Simulation summary

Yb₄Sb₂O (I4/mmm, tetragonal) was studied in r²SCAN, where its electron effective mass m* equals 0.17 m₀.
KIrSe2 (P-3m1) was studied in Hartree-Fock+SOC, where its modulus of rigidity (Hill average) equals 38.94 GPa, its E_VRH equals 95.72 GPa, its C11 equals 144.8 GPa, its C12 equals 35.78 GPa and its C13 equals 23.03 GPa.
Within PBEsol, barium metaniobate (BaNb₂O₆) (Pmma, orthorhombic) ((010) in-plane biaxial strain of +1.6%) is found to have a theoretical min. direct gap of 2.495 eV. Experiment gives unstrained BaNb2O6 (C2221) a band gap of 3.84 eV (powder, diffuse reflectance).
Within PET-OMAD-S+D3(BJ) (machine-learned potential), MgHgCdS₃ (P3m1, trigonal) is found to have a bulk modulus B of 63 GPa.
Hf3W (Immm) was studied in RPA@r2SCAN, where its formation energy equals 0.1 eV atom⁻¹.
Within rVV10, C28H10F8S4 (P21/c) (remark: doubtful) is found to have an electron effective mass m* of 3.40 m₀.
Sr5PbSe6 (P-31m) (on the lattice of Sr5PbTe6) was studied in r²SCAN, where its mean nearest-neighbor separation equals 3.357 Å and its avg. NN distance at the Se site (6 neighbors) equals 3.359 Å.
Ta₉Cu (Cmmm, orthorhombic) (at 4.5 GPa) was studied in r²SCAN, where its atomic volume equals 17 A^3/atom.
Within HSE03, fluorite TiO2 (Fm-3m) is found to have a theoretical min. direct gap of 3.066 eV. Measurements on TiO2 (anatase, I41/amd) find a smallest direct gap of 3.98 eV (experiment quoted from earlier work).
SrPd₂Pb₂ (P4/nmm, tetragonal) was studied in PBEsol, where its lowest zone-centre optic mode frequency (negative when imaginary) equals -34.76 1/cm.
Ag₃SnTe₄ (Pmn2₁, orthorhombic) was studied in SevenNet-l3i5 (machine-learned potential) (remark: without LO-TO splitting), where its maximum zone-center phonon frequency (no LO-TO splitting) equals 179 1/cm.
Within LAK, Ta₂Se₃ (P2₁/m, monoclinic) ((001) in-plane biaxial strain of +3%) is found to have a density of states within about 0.2 eV of the Fermi energy of 0.368 states/eV per atom.
GeGaPSe (P3m1, trigonal) was studied in PET-OMat-S+D3(BJ) (machine-learned potential), where its lowest zone-centre optic mode frequency (negative when imaginary) equals 59.27 1/cm.
Within PBEsol, CrIr5 (Cmmm) (spins parallel) is found to have a net spin moment of 0.1 Bohr magnetons per atom.
Within mBJ, n-decane (C₁₀H₂₂) (at 2 GPa) (remark: doubtful) is found to have a directionally averaged hole effective mass (harmonic mean) of 4.088 m₀.
Within GW (G0W0@r2SCAN), LaSeH (P6̄m2, hexagonal) is found to have a theoretical energy band gap of 3.2 eV.